{"formula": "TlTaS3", "sg": "Pnma", "xc": "HSEsol", "ΔHf [eV atom⁻¹]": -0.90}
{"formula": "orthorhombic heptachromium tricarbide", "lab value": "a = 4.526, b = 7.01, c = 12.142 Å (diffraction, on the paper's own axes)", "xc": "revTPSS", "length of lattice vector a [Å]": 4.456, "b-axis length [Å]": 6.867, "lattice parameter c [Å]": 11.977}
{"formula": "AgBiP2Se6", "sg": "R-3, No. 148", "xc": "HSE06+D3", "ΔHf [eV atom⁻¹]": -0.23}
{"formula": "chromium arsenide", "sg": "Pnma, No. 62", "xc": "r²SCAN0", "ΔHf [eV atom⁻¹]": -0.47}
{"formula": "zinc-blende AlAs", "sg": "F-43m", "lab value": "highest zone-centre phonon 363 cm⁻¹ (zinc blende, Raman)", "xc": "r²SCAN+D3", "remark": "without LO-TO splitting", "highest Γ-point phonon frequency [cm^-1]": 363}
{"formula": "WOCl4", "sg": "I4", "xc": "LAK", "calculated band gap Eg [eV]": 2.28}
{"formula": "CsBi4Te6", "sg": "C2/m", "xc": "r²SCAN", "atomization energy per atom [eV atom⁻¹]": 2.57}
{"formula": "CsTa3O6(SeO3)2", "sg": "P-3m1, No. 164", "lab value": "volume 15.47 Å³/atom (293 K, diffraction)", "xc": "PBE0", "mean atomic volume [Å³ per atom]": 16.0}
{"formula": "B2 MgAg", "lab value": "bulk modulus 66.2 GPa (single crystal, 250 K, adiabatic)", "xc": "r²SCAN", "bulk modulus B0 [GPa]": 72}
{"formula": "GdCd4O(BO3)3", "sg": "Cm, No. 8", "case": "on the r2SCAN structure", "xc": "LC-ωPBE", "calculated band gap Eg [eV]": 9.24}
{"formula": "Ba2BiInSe5", "sg": "Cmc21", "lab value": "volume 30.29 Å³/atom (293 K, diffraction)", "xc": "PBE0", "mean atomic volume [Å³ per atom]": 30.9}
{"formula": "lutetium", "sg": "P63/mmc, No. 194", "lab value": "a = 3.505, c = 5.549 Å", "xc": "MS2", "length of lattice vector a [Å]": 3.468, "lattice parameter c [Å]": 5.382}
{"formula": "full-Heusler Co2TiSi", "lab value": "a = 5.743 Å", "xc": "B3LYP", "length of lattice vector a [Å]": 5.778}
{"formula": "La2O2(SO4)", "sg": "C2/c", "lab value": "Debye temperature 360 K (powder, calorimetric, common value for Y, La and Eu compounds, +/-50 K, heat-pulse calorimetry)", "xc": "HSE06+D3", "ΘD [K]": 400}
{"formula": "AlVTe2O8", "sg": "P21/c, No. 14", "lab value": "a = 7.935 Å (298 K, X-ray diffraction, on the paper's own axes)", "xc": "SCAN", "length of lattice vector a [Å]": 7.936, "b-axis length [Å]": 4.809, "lattice parameter c [Å]": 17.603, "lattice angle β [°]": 112.99}
{"formula": "NaCl-type strontia", "lab value": "electronic permittivity 3.31 (square of refractive index, labelled sodium D line)", "xc": "RPBE", "ε∞": 3.74}
{"formula": "K3Cu3Th2S7", "sg": "Cmcm, No. 63", "xc": "HSE06+D3", "length of lattice vector a [Å]": 4.003, "b-axis length [Å]": 13.636, "lattice parameter c [Å]": 24.354}
{"formula": "C15 LaRh2", "sg": "Fd-3m", "lab value": "volume 18.63 Å³/atom (diffraction)", "xc": "HSEsol", "mean atomic volume [Å³ per atom]": 17.9}
{"formula": "IrSn2", "sg": "Fm-3m, No. 225", "lab value": "volume 21.22 Å³/atom (diffraction)", "xc": "r²SCAN", "mean atomic volume [Å³ per atom]": 21.5}
{"formula": "ferric oxychloride", "sg": "Pmmn, No. 59", "xc": "PBE0", "c33 [GPa]": 2.8, "c44 [GPa]": 0.6, "c66 [GPa]": 54.6}
{"formula": "Zr5Ge3", "sg": "P63/mcm, No. 193", "xc": "r²SCAN", "magnetic moment [μB per atom]": 0.00}
{"formula": "AuCu3-type LaPd3", "xc": "AM05", "ΔHf [eV atom⁻¹]": -0.78}
{"formula": "green phase BaTm2CuO5", "xc": "r²SCAN0", "ΔHf [eV atom⁻¹]": -3.13}
{"formula": "body-centered cubic potassium metal", "lab value": "a = 5.344 Å", "xc": "optB86b-vdW", "length of lattice vector a [Å]": 5.196}